Simulation summary

In experiments on AlN (P63mc), the electron affinity is 1.9 eV. HSE06@PBE predicts that a (10$\bar{1}$0) slab of AlN (d$_{slab}$ = 8.1 Å) has an EA of 2.77 eV.

In the lab, InN (P63mc) shows an electron affinity of 5.8 eV (approximate value). LDA gives a (110) slab of zinc-blende InN (d$_{slab}$ = 7.1 Å) an EA of 4.82 eV.

LDA gives a (11$\bar{2}$0) slab of ordered Ge$_{0.25}$Si$_{0.75}$ (R3m, no. 160) (hydrogen-terminated film, 7.8 Å thick) an EA of 3.68 eV.

HSE06 predicts that the (110) surface of CuTlSe2 (I-42d) (8.3 Å film) has an EA of 4.64 eV.

PBE predicts that the (001) surface of diamond-cubic Ge (Fd-3m) (18.7 Å film, hydrogen-capped) has an EA of 4.11 eV.

PBE0@PBE predicts that the (100) surface of Mg5Se2Te3 (C2/m) (18.3 Å film) has an EA of 3.45 eV.

revPBE gives a (100) slab of HfSiO$_{4}$ (Pmn2$_{1}$, no. 31) (d$_{slab}$ = 4.5 Å) an EA of 3.12 eV.

As measured, the (110) surface of ZnSe (F-43m) has an electron affinity of 4.12 eV ((110) face, photoemission ionisation energy minus band gap). PBE predicts that a (110) slab of ZnSe (d$_{slab}$ = 9.8 Å) has an EA of 3.60 eV.

HSEsol predicts that a sheet of BiAlS3 (P3m1) (1 layer) (remark: doubtful) has an EA of 3.40 eV.

HSE06 predicts that a sheet of Sn2PtS4Se2 has an EA of 4.56 eV.

LDA gives a two-dimensional crystal of ordered GeS$_{0.25}$Se$_{0.75}$ an EA of 3.54 eV.

PBE+D3(BJ) predicts that a (11$\bar{2}$0) slab of InGaSbAs (R3m, no. 160) (d$_{slab}$ = 4.3 Å) has an EA of 3.70 eV.

r²SCAN predicts that a (001) slab of InTaS$_{2}$Se$_{2}$ (P2$_{1}$/c, no. 14) (d$_{slab}$ = 6.3 Å) has an EA of 4.88 eV.

In the lab, TiO2 (phase not stated) shows an electron affinity of 4.1 eV. LDA predicts that a (001) slab of TiO$_{2}$-II (Pbcn, no. 60) (d$_{slab}$ = 7.3 Å) has an EA of 4.87 eV.

LDA predicts that the (100) surface of Si2GeSn (Pmma) (8.0 Å film, hydrogen-capped) has an EA of 4.10 eV.

r²SCAN gives a sheet of HfSeTe (under +2.4% of biaxial strain in its plane) an EA of 4.91 eV.

RPBE predicts that the (110) surface of SiSn (F-43m) (6.4 Å film, hydrogen-capped) has an EA of 3.06 eV.

PBE gives a (11-20) film of InAlP2 (about 8 Å thick ({110} on the underlying cubic axes), with As for the outermost P) an EA of 3.92 eV.

Experimentally, CdSe (P63mc) has an electron affinity of 4.95 eV (approximate value). PBEsol predicts that a (110) slab of CdSe (Fm$\bar{3}$m, no. 225) (d$_{slab}$ = 4.0 Å) has an EA of 4.33 eV.

PBE predicts that a slab model of the (010) surface of HfO$_{2}$ (ca. 8 Å thick, outermost hafnium exchanged for zirconium) has an EA of 1.61 eV.

PBE+D3(BJ) gives a two-dimensional crystal of IrBr$_{3}$ (C2/m, no. 12) (2 ML) an EA of 4.04 eV.

Measurements on GaP (cubic, F-43m) find an electron affinity of 4 eV. PBE+D3(BJ) predicts that a (10$\bar{1}$0) slab of wurtzite GaP (P6$_{3}$mc, no. 186) (d$_{slab}$ = 6.7 Å) has an EA of 3.77 eV.

LDA gives a two-dimensional crystal of ordered Hf$_{0.5}$Zr$_{0.5}$S$_{2}$ (C2/m, no. 12) (1 layer thick) an EA of 5.55 eV.

HSE06@PBE predicts that a two-dimensional crystal of ZrSn$_{2}$S$_{6}$ (C2/m, no. 12) (2 ML) has an EA of 5.32 eV.